Computed values

## Au5Sn in R32, +1.5% uniaxial strain along [0001]
PBEsol results
mean atomic volume: 18.0 Å^3/atom
expt.: unstrained Au5Sn (R32): volume 17.88 Å³/atom (diffraction)

## In3Ga2AlAs6 in P-4m2
TPSS results
remark: doubtful: it includes the strain energy of another functional's geometry
E_f: -0.27 eV atom⁻¹

## Na3Ag2AuCl6 in C2/m
LDA results
remark: doubtful: it includes the strain energy of another functional's geometry
E_f: -1.10 eV atom⁻¹

## ZrWGe2Si2 in P4mm, No. 99
HSE06 results
calculated energy band gap: 0.00 eV

## LaY3Pd4O10 in Pm, No. 6, -1.2% isotropic strain within the (001) plane
PET-MAD-S 1.6 (machine-learned potential) results
mean atomic volume: 12.8 Å^3/atom

## YSc2N in R-3m, No. 166
PBEsol results
Debye temperature from elastic constants: 368.6 K

## Ba2Li3Ge in R-3m, on the lattice of Ba2Mg3Ge
PBEsol results
density of electronic states g(E) within roughly 0.2 eV on either side of the Fermi level: 1.095 states/eV per atom

## InAlS3 in R3m, No. 160
MS0 results
effective mass of electrons: 0.54 m₀

## WVC2 in Amm2
WC results
calculated energy band gap: 0.00 eV

## Ag2HgGeSe4 in I-42m, No. 121
r2SCAN results
mean atomic volume: 26.6 Å^3/atom

## Bi6WO12 in R-3, No. 148, [1-100]–[11-20] shear strain: +1.5%
PBEsol results
static dielectric constant: 58.4

## Rb2NaTa3O9 in P-3m1, No. 164, constrained to the K2NaTa3O9 lattice
PBEsol results
lowest zone-center optical phonon frequency (negative if imaginary): 39.04 1/cm
average high-frequency dielectric constant: 5.518
directionally averaged long-wavelength refractive index: 2.349
double refraction (ne − no): -0.001